{"compound": "TeSe2", "space_group": "C2", "system": "sheet, 3 layers", "method": "evGW0@r2SCAN", "computed band gap [eV]": 2.29}
{"compound": "trigonal Au1 Pd1 Sb1 Sn1", "space_group": "#156", "method": "LDA", "computed band gap [eV]": 0.00}
{"compound": "Au1 V6", "system": "(10-10) surface slab, about 10 Å thick ({541} on the underlying cubic axes)", "method": "HSE06", "computed band gap [eV]": 0.00}
{"compound": "tetragonal Ge1 Si3 (100)", "space_group": "#115", "system": "13.6 Å film, hydrogen-capped", "method": "HSE06", "computed band gap [eV]": 1.42}
{"compound": "HfPtNiIn", "system": "(110) film, about 9 Å thick", "method": "PBEsol", "computed band gap [eV]": 0.00}
{"compound": "tetragonal In1 Pu2 Rh2 (100)", "space_group": "#127", "system": "7.4 Å film", "method": "LDA", "computed band gap [eV]": 0.00}
{"compound": "tetragonal Cs1 Cu1 O1", "space_group": "#139", "method": "RS-DDH", "computed band gap [eV]": 3.33}
{"compound": "trigonal Al6 Cu3 Rh1 (11-20)", "space_group": "#156", "system": "8.3 Å film", "method": "HSE06", "computed band gap [eV]": 0.00}
{"compound": "hexagonal Ir1 Ru5 (10-10)", "space_group": "#189", "system": "16.2 Å film", "method": "SCAN+rVV10", "computed band gap [eV]": 0.00}
{"compound": "Be2Sn2P3Sb", "space_group": "P1", "method": "r²SCAN", "computed band gap [eV]": 0.59}
{"compound": "cubic Al1 Cu1 Pd1 Zn1 (110)", "space_group": "#216", "system": "6.3 Å film", "method": "HSE06", "computed band gap [eV]": 0.00}
{"compound": "trigonal Ba1 La1 P2 Pd2", "space_group": "#164", "method": "r2SCAN+SOC", "computed band gap [eV]": 0.00}
{"compound": "orthorhombic La1 Pt1", "space_group": "#63", "observed": "band gap = 0 eV (a metal, no gap)", "method": "r²SCAN", "computed band gap [eV]": 0.00}
{"compound": "hexagonal Ge1 Hf1 Ir1", "space_group": "#186", "observed": "Ge1 Hf1 Ir1 (Pnma): band gap = 0 eV (a metal, no gap)", "method": "HSE06", "computed band gap [eV]": 0.00}
{"compound": "tetragonal Ag8 Sn1", "space_group": "#139", "method": "OFR2", "computed band gap [eV]": 0.00}
{"compound": "rhombohedral Ga2 In2 S1 Te3", "space_group": "#160", "method": "HSE06", "computed band gap [eV]": 0.00}
{"compound": "orthorhombic In2 N3 Sc1", "space_group": "#71", "method": "HSE06", "computed band gap [eV]": 1.81}
{"compound": "Pd4Cu", "space_group": "Fmmm", "method": "r²SCAN", "computed band gap [eV]": 0.00}
{"compound": "monoclinic Ag2 Cd1 Se1 Si1 Te3 (010)", "space_group": "#8", "system": "4.4 Å film", "method": "GW (G0W0@r2SCAN)", "computed band gap [eV]": 3.76}
{"compound": "tetragonal Au2 Bi1 Mg1 (110)", "space_group": "#123", "system": "12.1 Å film", "method": "LDA", "computed band gap [eV]": 0.00}
{"compound": "monoclinic Ba2 O9 Pb1 Zr3", "space_group": "#5", "method": "r2SCANh", "computed band gap [eV]": 4.69}
{"compound": "tetragonal Cr1 Nb4 Si3 (101)", "space_group": "#140", "system": "10.9 Å film", "method": "HSE06", "computed band gap [eV]": 0.00}
{"compound": "orthorhombic Cu2 Se3 Si1", "space_group": "#44", "method": "PBEsol", "computed band gap [eV]": 0.00}
{"compound": "monoclinic Hf2 S4 Se2 Ta1", "space_group": "#8", "method": "HSE06+D3(BJ)", "computed band gap [eV]": 0.00}